Calculated properties

Mn3Fe3Sn2 (P-6m2, no. 187) by PBEsol => net magnetization 1.38 μ_B/atom
MgZnO2 (P-4m2, no. 115), at 15 GPa by r2SCAN+D3(BJ) => computed E_gap 2.93 eV; vs experimental value: Mg0.5Zn0.5O (alloy): band gap 4.5 eV (film)
BaSrNb2O6 (P4/mmm, no. 123), +1% biaxial strain in the (100) plane by PBE (remark: doubtful) => total energy per atom referenced to zero strain 3.075 meV atom⁻¹
CoNi2Ti2As4 (Cmce, no. 64) by PBE => formation energy -0.40 eV atom⁻¹
chalcopyrite zinc tin arsenide, at 3 GPa by r2SCANh => computed direct band gap 0.839 eV; vs experimental value: ZnSnAs2 (I-42d) at ambient pressure: band gap 0.59 eV (single crystal)
PbSi (Fm-3m, no. 225) by PBEsol (remark: doubtful: it includes the strain energy of another functional's geometry) => formation energy 0.50 eV atom⁻¹
TaSrSe2 (P-6m2, no. 187) by PBEsol => lowest q = 0 optical phonon frequency ν_opt (minus sign if imaginary) -46.33 1/cm
InGaN2 (P3m1, no. 156), +2% biaxial strain in the (0001) plane by PBE => cell volume per atom 14.3 A^3/atom
CsRe2P2 (I4/mmm) by PBEsol => density of electronic states g(E) within roughly 0.2 eV on either side of the Fermi level 0.722 states/eV per atom, elastic stiffness constant C11 110.9 GPa, elastic stiffness constant C12 137.2 GPa, elastic stiffness constant C13 31.73 GPa, elastic stiffness constant C33 73.62 GPa, elastic stiffness constant C44 31.40 GPa
NbMo (Pm-3m, no. 221) by PBEsol => K_0 231 GPa
thallium indium disulfide-III by SevenNet-0 (machine-learned potential) => K_0 42 GPa
CaMgGe (F-43m, no. 216), -2% biaxial strain in the (111) plane by PBEsol => cell length a 6.658 angstrom, volumetric mass density 3.086 g cm⁻³, mean nearest-neighbor separation 2.859 angstrom, shortest bond length from Mg to its first coordination sphere 2.851 angstrom, longest center-to-vertex distance in the Mg coordination polyhedron 2.978 angstrom, relative change in the (111) interplanar spacing 1.528 %